Simulation summary

compound & symmetry & case & functional & remark & result & lab value \\
\hline
TaNb2P3 & Fdd2 & -0.75% biaxial strain in the (001) plane & GGA-PBEsol & - & first-shell P bond distance (max.) 2.513 Å; out-of-plane strain normal to (001) 0.745 % & - \\
Mg2Cd2ZnHgTe6 & C2 & +0.5% biaxial strain in the (100) plane & CHGNet 0.3.0 (machine-learned potential) & - & strain energy 0.061 meV/atom; mean biaxial stress (tension positive) 0.047 GPa & - \\
WCr7N8 & P3m1, No. 156 & - & PET-OMat-S (machine-learned potential) & - & formation energy per atom -0.5 eV per atom & - \\
Ta3V & P2/m, No. 10 & +1.6% biaxial strain in the (001) plane, other dimensions held & DFT-LDA & - & near-Fermi-level density of states (DOS, window half-width ≈ 0.2 eV) 1.516 states/eV per atom & - \\
CdSnSTe & P3m1, No. 156 & - & GGA-PBEsol & - & ρ_calc 5.040 g/cc; average nearest-neighbor distance ⟨d_NN⟩ 2.709 Å; unit-cell edge length a 4.147 Å; c-axis lattice parameter 8.645 Å; ⟨d⟩ from the Sn site to its 4 NNs 3.035 Å & - \\
AlMoC & P31m, No. 157 & - & GGA-PBEsol & - & formation energy per atom 0.0 eV per atom & - \\
Mg10ZnPb & P-62m & -0.75% biaxial strain in the (0001) plane & GGA-PBEsol & - & unit-cell edge length a 5.454 Å; c-axis lattice parameter 10.19 Å; ρ_calc 3.263 g/cc; average nearest-neighbor distance ⟨d_NN⟩ 3.064 Å; shortest Zn–neighbor distance in the first coordination shell 3.030 Å; first-shell Zn bond distance (max.) 3.149 Å & - \\
La11Ni4In9 & Cmmm, No. 65 & - & AM05 & - & near-Fermi-level density of states (DOS, window half-width ≈ 0.4 eV) 0.734 states/eV per atom & - \\
SnGeSi2O8 & Pm, No. 6 & +0.75% biaxial strain in the (001) plane & rigid-ion Morse (force field) & - & cell volume per atom 10 Å^3/atom & - \\
stannite Cu2CdSnSe4 & I-42m & +2% biaxial strain in the (001) plane & GGA-PBE & - & cell volume per atom 26 Å^3/atom & unstrained Cu2CdSnSe4 (I-42m): volume = 24.26 Å³/atom (diffraction) \\
epsilon-Ag3Sn & - & - & rSCAN & - & near-Fermi-level density of states (DOS, window half-width ≈ 0.2 eV) 0.271 states/eV per atom & - \\
LiBaLaTeO6 & F-43m, No. 216 & at 8 GPa & GGA-PBE & - & electron effective mass m* 0.89 m₀ & - \\
CaHfNi4Si4 & C2/m, No. 12 & -2% uniaxial strain along [100] & GGA-PBEsol & - & cell volume per atom 14 Å^3/atom & - \\
rhombohedral BiAlO3 & R3c, No. 161 & -3% biaxial strain in the (0001) plane & GGA-PBEsol & - & calculated band gap 2.8 eV & - \\
Cd2SeTe & P3m1, No. 156 & - & GGA-PBEsol & - & incompressibility 46 GPa & - \\
CdSnZnO3 & Pmm2, No. 25 & - & r2SCAN meta-GGA & - & electron effective mass m* 0.40 m₀ & - \\
WMoO6 & P4mm & - & GGA-PBE & without LO-TO splitting & maximum zone-center phonon frequency (no LO-TO splitting) 985 1/cm & - \\
BiSb3SeTe5 & R3m, No. 160 & +0.75% uniaxial strain along [001] & PBE+D3(BJ) & - & c-axis lattice parameter 59.61 Å; ρ_calc 6.887 g/cc; average nearest-neighbor distance ⟨d_NN⟩ 3.008 Å; shortest Bi–neighbor distance in the first coordination shell 3.042 Å; first-shell Bi bond distance (max.) 3.249 Å & - \\
Sn5CdO6 & Cm, No. 8 & - & PBE+D3(BJ) & - & calculated direct band gap 0.928 eV & - \\
NaLaHf2O6 & Amm2 & started as Cm & SevenNet-l3i5 (machine-learned potential) & - & formation energy per atom -3.3 eV per atom & - \\
ScTlTe2 & I4/mcm, No. 140 & - & GGA-PBEsol & - & lowest q = 0 optical phonon frequency ν_opt (minus sign if imaginary) 25.94 1/cm & - \\
Pb3ZrTi2O9 & Pm, No. 6 & -1% uniaxial strain along [010] & GGA-PBEsol & - & cell volume per atom 13 Å^3/atom & - \\
Cd4S3Se & R3m & - & GGA-PBE & - & lowest q = 0 optical phonon frequency ν_opt (minus sign if imaginary) 30.01 1/cm & - \\
HfGeO4 & P-421m & - & r2SCAN meta-GGA & without LO-TO splitting & maximum zone-center phonon frequency (no LO-TO splitting) 828 1/cm & - \\